At the PET-OMAD-S (machine-learned potential) level, Be2TeS (P-4m2) shows a VRH shear modulus G of 49.36 GPa, an isotropic Young's modulus in the Voigt–Reuss–Hill (VRH) scheme of 120.5 GPa, a frequency of the highest optical mode at Γ in the computed cell of 603.3 cm-1, an energy relative to the composition-weighted average of BeTe and BeS in their F-43m forms of 101.3 meV/atom, a VRH Poisson's ratio of 0.221 and a polycrystalline longitudinal sound velocity of 5.789 km s⁻¹.

According to EAM (force field), alpha-Ti (P63/mmc) has a VRH shear modulus G of 37.82 GPa, an isotropic Young's modulus in the Voigt–Reuss–Hill (VRH) scheme of 101.4 GPa, a C11 of 149.5 GPa, a C12 of 88.72 GPa, a C13 of 68.72 GPa and a C33 of 202.5 GPa. In the lab, it shows a shear modulus of 43 GPa (approximate), a Young's modulus of 110 GPa (hcp), a C11 of 162 GPa (hexagonal, single crystal, 298 K), a C12 of 92 GPa (hcp alpha, single crystal, ultrasonic), a C13 of 68 GPa (hcp, single crystal, 73 K) and a C33 of 189.4 GPa (hcp, single crystal, 73 K).

At the PET-OMat-S (machine-learned potential) level, VMoN2 (Pmm2) shows a VRH shear modulus G of 197.4 GPa, an isotropic Young's modulus in the Voigt–Reuss–Hill (VRH) scheme of 499.9 GPa, a VRH Poisson's ratio of 0.266, a polycrystalline longitudinal sound velocity of 8.962 km s⁻¹, a polycrystalline shear wave velocity of 5.061 km s⁻¹ and a Debye temperature from elastic constants of 793.6 K.

According to PET-OMAD-S (machine-learned potential), KLaS2 (R-3m) has a VRH shear modulus G of 19.30 GPa, an isotropic Young's modulus in the Voigt–Reuss–Hill (VRH) scheme of 49.25 GPa, a VRH Poisson's ratio of 0.276, a polycrystalline longitudinal sound velocity of 4.186 km s⁻¹, a polycrystalline shear wave velocity of 2.330 km s⁻¹ and a Debye temperature from elastic constants of 253.6 K.

At the DFT (PBEsol) level, CdHgTe2 (R3m) shows a VRH shear modulus G of 13.80 GPa, an isotropic Young's modulus in the Voigt–Reuss–Hill (VRH) scheme of 37.32 GPa, a C11 of 64.79 GPa, a C12 of 33.01 GPa, a C13 of 28.64 GPa and a C33 of 67.91 GPa.

At the DFT (PBEsol) level, Cd2STe (P-4m2, #115) (+0.75% (001) biaxial strain) shows a VRH shear modulus G of 14.95 GPa, an isotropic Young's modulus in the Voigt–Reuss–Hill (VRH) scheme of 40.71 GPa, a C11 of 76.20 GPa, a C12 of 30.30 GPa and a C13 of 42.64 GPa.

At the DFT (PBEsol) level, cubic BAs (F-43m) shows a VRH shear modulus G of 129.0 GPa, an isotropic Young's modulus in the Voigt–Reuss–Hill (VRH) scheme of 296.3 GPa, a C11 of 277.8 GPa, a C12 of 71.67 GPa and a C44 of 150.0 GPa. Experimentally, it has a shear modulus of 128 GPa (zincblende, single crystal, averaged), a Young's modulus of 388 GPa (cubic, single crystal), a C11 of 285 GPa (cubic, single crystal, 298 K), a C12 of 79.5 GPa (cubic, single crystal, 298 K) and a C44 of 149 GPa (cubic, single crystal, 298 K).

At the PET-MAD-S 1.6 (machine-learned potential) level, GaBP2 (R3m) shows a VRH shear modulus G of 81.08 GPa, an isotropic Young's modulus in the Voigt–Reuss–Hill (VRH) scheme of 195.9 GPa, a C11 of 212.5 GPa, a C12 of 50.89 GPa, a C13 of 51.19 GPa and a C33 of 284.1 GPa.

According to PET-OMAD-S (machine-learned potential), CaMgGe2O6 (R-3, #148) has a VRH shear modulus G of 65.56 GPa, an isotropic Young's modulus in the Voigt–Reuss–Hill (VRH) scheme of 164.5 GPa, a C11 of 283.3 GPa, a C12 of 84.03 GPa, a C13 of 34.43 GPa and a C33 of 174.9 GPa.

According to DFT (PBE), K3AgCl4 (Pm-3m, #221) has a VRH shear modulus G of 9.89 GPa, an isotropic Young's modulus in the Voigt–Reuss–Hill (VRH) scheme of 25.60 GPa, a frequency of the highest optical mode at Γ in the computed cell of 177.8 cm-1, a VRH Poisson's ratio of 0.294, a polycrystalline longitudinal sound velocity of 3.606 km s⁻¹ and a polycrystalline shear wave velocity of 1.948 km s⁻¹.

According to DFT (PBE), rock-salt cadmium(II) oxide has a VRH shear modulus G of 45.84 GPa, an isotropic Young's modulus in the Voigt–Reuss–Hill (VRH) scheme of 123.2 GPa, a C11 of 192.2 GPa, a C12 of 101.8 GPa, a C44 of 46.28 GPa and a VRH Poisson's ratio of 0.344.

According to DFT (PBEsol), zinc-blende ZnSe (F-43m) (-2.4% biaxial strain in the (001) plane) has a VRH shear modulus G of 28.28 GPa, an isotropic Young's modulus in the Voigt–Reuss–Hill (VRH) scheme of 75.01 GPa, an E(ε) − E(0) of 7.353 meV/atom, an average in-plane normal stress (+ tensile, − compressive) of -2.074 GPa and a VRH Poisson's ratio of 0.326. In experiments on unstrained ZnSe (F-43m), the shear modulus is 29.1 GPa, the Young's modulus is 67.2 GPa (polycrystal, 298 K, chemical vapour deposited) and the Poisson's ratio is 0.28 (polycrystal, CVD).

According to DFT (PBEsol), Pb2SnS3 (P-3m1, #164) has a VRH shear modulus G of 33.27 GPa, an isotropic Young's modulus in the Voigt–Reuss–Hill (VRH) scheme of 84.22 GPa, a C11 of 102.0 GPa, a C12 of 30.87 GPa, a C13 of 46.62 GPa and a C33 of 86.52 GPa.

According to MACE-MPA-0 (machine-learned potential), TaTiW2 (P4/mmm, #123) has a VRH shear modulus G of 63.06 GPa, an isotropic Young's modulus in the Voigt–Reuss–Hill (VRH) scheme of 171.5 GPa, a C11 of 286.1 GPa, a C12 of 178.8 GPa, a C13 of 151.9 GPa and a C33 of 300.5 GPa.

According to DFT (PBEsol), magnesium germanium nitride (MgGeN2) (R3m, #160) (+2.4% (0001) biaxial strain) has a VRH shear modulus G of 65.95 GPa, an isotropic Young's modulus in the Voigt–Reuss–Hill (VRH) scheme of 166.5 GPa, a C11 of 216.4 GPa, a C12 of 73.60 GPa, a C13 of 50.19 GPa and a C33 of 270.0 GPa.

According to PET-MAD-S 1.6 (machine-learned potential), InAg2Sb (P-6m2, #187) has a VRH shear modulus G of 8.71 GPa, an isotropic Young's modulus in the Voigt–Reuss–Hill (VRH) scheme of 24.97 GPa, a C11 of 71.42 GPa, a C12 of 70.55 GPa, a C13 of 40.75 GPa and a C33 of 120.4 GPa.

According to PET-OMAD-S (machine-learned potential), K4ZnP2 (R-3m, #166) has a VRH shear modulus G of 8.26 GPa, an isotropic Young's modulus in the Voigt–Reuss–Hill (VRH) scheme of 21.44 GPa, a C11 of 31.31 GPa, a C12 of 11.25 GPa, a C13 of 7.98 GPa and a C33 of 42.62 GPa.

According to DFT (PBEsol), MgZnO2 (R-3m, #166) (uniaxial strain ∥ [1-100]: -0.8%) has a VRH shear modulus G of 85.74 GPa, an isotropic Young's modulus in the Voigt–Reuss–Hill (VRH) scheme of 221.2 GPa, an E(ε) − E(0) of 0.569 meV/atom, a uniaxial stress σ (positive in tension) of -1.968 GPa and a VRH Poisson's ratio of 0.290.

At the PET-OMat-S (machine-learned potential) level, Ag3Rh (P-6m2, #187) shows a VRH shear modulus G of 39.15 GPa, an isotropic Young's modulus in the Voigt–Reuss–Hill (VRH) scheme of 105.7 GPa, a C11 of 189.9 GPa, a C12 of 103.0 GPa, a C13 of 70.20 GPa and a C33 of 188.7 GPa.

According to DFT (PBE), NaInSe2 (R-3m) has a VRH shear modulus G of 23.34 GPa, an isotropic Young's modulus in the Voigt–Reuss–Hill (VRH) scheme of 57.99 GPa, a C11 of 81.50 GPa, a C12 of 25.75 GPa and a C13 of 18.46 GPa.

At the PET-OMAD-S (machine-learned potential) level, chalcopyrite zinc silicon diarsenide shows a VRH shear modulus G of 43.70 GPa, an isotropic Young's modulus in the Voigt–Reuss–Hill (VRH) scheme of 108.8 GPa, a C11 of 111.1 GPa, a C12 of 50.94 GPa, a C13 of 52.00 GPa and a C33 of 108.5 GPa.

At the DFT (PBEsol) level, BaPb2As2 (P-3m1) shows a VRH shear modulus G of 7.35 GPa, an isotropic Young's modulus in the Voigt–Reuss–Hill (VRH) scheme of 20.68 GPa, a C11 of 56.37 GPa, a C12 of 51.72 GPa, a C13 of 25.75 GPa and a C33 of 37.54 GPa.

At the SevenNet-l3i5 (machine-learned potential) level, TaNb2CN2 (P-6m2, #187) shows a VRH shear modulus G of 151.8 GPa, an isotropic Young's modulus in the Voigt–Reuss–Hill (VRH) scheme of 394.3 GPa, a C11 of 503.0 GPa, a C12 of 217.3 GPa, a C13 of 208.9 GPa and a C33 of 682.8 GPa.

According to PET-OMAD-S (machine-learned potential), AgTlSe2 (I-42d, #122) has a VRH shear modulus G of 14.08 GPa, an isotropic Young's modulus in the Voigt–Reuss–Hill (VRH) scheme of 38.47 GPa, a C11 of 57.74 GPa, a C12 of 42.43 GPa, a C13 of 42.79 GPa and a C33 of 59.10 GPa.

According to DFT (PBEsol), strontium hydride chloride (SrHCl) (P4/nmm, #129) has a VRH shear modulus G of 26.00 GPa, an isotropic Young's modulus in the Voigt–Reuss–Hill (VRH) scheme of 65.11 GPa, a C11 of 82.29 GPa, a C12 of 23.17 GPa, a C13 of 30.65 GPa and a C33 of 61.86 GPa.

According to PET-OMat-S (machine-learned potential), YAg2B2C (I4/mmm, #139) has a VRH shear modulus G of 26.59 GPa, an isotropic Young's modulus in the Voigt–Reuss–Hill (VRH) scheme of 74.63 GPa, a C11 of 154.1 GPa, a C12 of 146.6 GPa, a C13 of 80.45 GPa and a C33 of 235.0 GPa.

At the DFT (PBE) level, B1 sodium hydride shows a VRH shear modulus G of 19.37 GPa, an isotropic Young's modulus in the Voigt–Reuss–Hill (VRH) scheme of 45.53 GPa, a C11 of 44.14 GPa, a C12 of 12.96 GPa and a C44 of 22.40 GPa.

At the PET-OMAD-S (machine-learned potential) level, CaRh2Ge2 (I4/mmm, #139) shows a VRH shear modulus G of 52.62 GPa, an isotropic Young's modulus in the Voigt–Reuss–Hill (VRH) scheme of 136.1 GPa, a C11 of 177.0 GPa, a C12 of 82.74 GPa, a C13 of 76.34 GPa and a C33 of 161.3 GPa.

According to DFT (PBEsol), zinc-blende gallium(III) nitride (F-43m, #216) has a VRH shear modulus G of 106.9 GPa, an isotropic Young's modulus in the Voigt–Reuss–Hill (VRH) scheme of 269.7 GPa, a C11 of 271.2 GPa, a C12 of 146.9 GPa and a C44 of 153.8 GPa. In experiments on GaN (F-43m), the C11 is 285 GPa (4.7 K, picosecond acoustics). In experiments on GaN (F-43m), the Young's modulus is 293 GPa (film, Berkovich nanoindentation), the C12 is 149 GPa (film, 515 nm, 295 K, surface Brillouin scattering) and the C44 is 157.7 GPa (film, 515 nm, 295 K, surface Brillouin scattering). In experiments on GaN (wurtzite, P63mc), the shear modulus is 121 GPa (single crystal, indentation).

At the DFT (PBEsol) level, Mg3ZnO4 (Pm-3m, #221) (-1% (001) biaxial strain) shows a VRH shear modulus G of 114.4 GPa, an isotropic Young's modulus in the Voigt–Reuss–Hill (VRH) scheme of 281.6 GPa, an E(ε) − E(0) of 2.184 meV/atom, an average in-plane normal stress (+ tensile, − compressive) of -3.188 GPa and a VRH Poisson's ratio of 0.231.

According to DFT (PBEsol), α-quartz-type beryllium difluoride has a VRH shear modulus G of 21.74 GPa, an isotropic Young's modulus in the Voigt–Reuss–Hill (VRH) scheme of 44.41 GPa, a C11 of 42.10 GPa, a C12 of 1.63 GPa and a C13 of 1.33 GPa.

At the PET-OMAD-S (machine-learned potential) level, A15 Ti3Sb shows a VRH shear modulus G of 35.81 GPa, an isotropic Young's modulus in the Voigt–Reuss–Hill (VRH) scheme of 96.97 GPa, a C11 of 191.2 GPa, a C12 of 70.56 GPa, a C44 of 24.89 GPa and a VRH Poisson's ratio of 0.354.